Calculated properties

[DFT-r2SCAN] TlAlMo2O8 (P-3m1): average volume per atom = 16 Å³/atom
[DFT-HSE06] La2SeS2 (Pnma): average volume per atom = 26 Å³/atom
[DFT-r2SCAN] CsMnF3 (R-3m): average volume per atom = 17 Å³/atom
[DFT-PBE] Cs5Cl4 (C2/m): average volume per atom = 51 Å³/atom
[DFT-r2SCAN] NaIrP (P4/nmm): average volume per atom = 18 Å³/atom
[r2SCAN+rVV10] RbV2NS2 (P4/mmm): average volume per atom = 18 Å³/atom
[DFT-r2SCAN] Al2S3 (P3m1): average volume per atom = 20 Å³/atom
[r2SCAN+rVV10] NbSiS2Br6 (P-1): average volume per atom = 30 Å³/atom
[DFT-r2SCAN] Ag6Cr2O9 (P-3m1): average volume per atom = 15 Å³/atom
[DFT-r2SCAN] WO2 (Pmn21): average volume per atom = 11 Å³/atom [lab value: WO2 (P21/c): volume = 11.09 Å³/atom (diffraction)]
[DFT-r2SCAN] V2O5 (Fdd2): average volume per atom = 19 Å³/atom [lab value: V2O5 (Pmmn): volume = 12.80 Å³/atom (292 K, diffraction)]
[r2SCAN+rVV10] Zr2AsTe2 (R-3m): average volume per atom = 26 Å³/atom
[DFT-r2SCAN] LaPdSb2 (P4/nmm): average volume per atom = 26 Å³/atom
[DFT-r2SCAN] Lu2Ni15Zn2 (R-3m): average volume per atom = 12 Å³/atom
[r2SCAN+U] KVWBr6 (P312): average volume per atom = 33 Å³/atom
[DFT-r2SCAN] NaLiMgO2 (P3m1): average volume per atom = 11 Å³/atom
[DFT-r2SCAN] ReIrGa6 (Pmn21): average volume per atom = 18 Å³/atom
[DFT-HSE06] BiB2O3F3 (P1): average volume per atom = 13 Å³/atom
[PBE0] matlockite-type BaIF (P4/nmm): average volume per atom = 30 Å³/atom [lab value: volume = 28.74 Å³/atom (diffraction)]
[r2SCAN+rVV10] InTaS2 (P63/mmc): average volume per atom = 21 Å³/atom
[r2SCAN+rVV10] Mg2ScAlTe5 (P3m1): average volume per atom = 31 Å³/atom
[DFT-r2SCAN] LuPaRh2 (P21/m): average volume per atom = 21 Å³/atom
[DFT-PBE] KMgSb (P4/nmm): average volume per atom = 33 Å³/atom [lab value: volume = 31.65 Å³/atom (diffraction)]
[DFT-r2SCAN] Ti2Cu5In (P4/mmm): average volume per atom = 14 Å³/atom
[r2SCAN+rVV10] TlOBr (Pmmn): average volume per atom = 23 Å³/atom
[DFT-r2SCAN] TlAuS2 (P4/mbm): average volume per atom = 25 Å³/atom
[r2SCAN+rVV10] tetragonal LiYO2: average volume per atom = 13 Å³/atom [lab value: LiYO2 (P21/c): volume = 12.87 Å³/atom (diffraction)]
[DFT-PBE] BiGa(BO3)2 (R-3): average volume per atom = 11 Å³/atom
[DFT-r2SCAN] LuPtAs (P63/mmc): average volume per atom = 19 Å³/atom
[DFT-r2SCAN] CrB-type SrGe: average volume per atom = 29 Å³/atom [lab value: volume = 28.46 Å³/atom (diffraction)]
[DFT-r2SCAN] Ba5PdPb2 (Fmmm): average volume per atom = 42 Å³/atom
[DFT-r2SCAN] FeNi2Pt (P4/mmm): average volume per atom = 12 Å³/atom